crystal  symmetry  system  method  remark  result  experimental value
A-type lanthanum sesquioxide  -  uniaxial [1-100] strain of -1%  DFT-r2SCAN  -  average volume per atom 16.4 A^3/atom  unstrained La2O3 (Ia-3): volume 18.62 Å³/atom (diffraction)
rock-salt magnesium selenide  -  -  DFT-r2SCAN  without LO-TO splitting  highest Γ-point phonon frequency 184 cm-1  -
GaAl2P2As  No. 119  ε_biax = +4.5% in the (001) plane  mBEEF  -  calculated Eg (direct) 1.515 eV  -
CdHg3Zn2Se6 (cadmium mercury zinc selenide)  No. 156  -  DFT-PBEsol  -  average volume per atom 26.5 A^3/atom  -
RbCsTl2BrCl3  No. 6  -  DFT (LDA)  doubtful: it includes the strain energy of another functional's geometry  heat of formation -1.52 eV/atom  -
Be2CdZnSe4 (beryllium cadmium zinc selenide)  No. 160  -  DFT-r2SCAN  -  frequency of the lowest Γ-point optical mode (negative values denote imaginary frequencies) 38.58 cm-1; one-third of the trace of the high-frequency dielectric tensor 6.064; direction-averaged n(0) 2.463; optical birefringence (extraordinary minus ordinary) 0.078  -
intermetallic CaLaAgGa  No. 216  -  WC  -  mean density of states in a window of roughly ±0.2 eV centred on EF 0.690 states/eV per atom; average Fermi velocity 4.357 10⁵ m/s  -
intermetallic ZrIn2Ga  No. 123  -  TPSS  -  mean density of states in a window of roughly ±0.2 eV centred on EF 0.397 states/eV per atom; average Fermi velocity 6.488 10⁵ m/s  -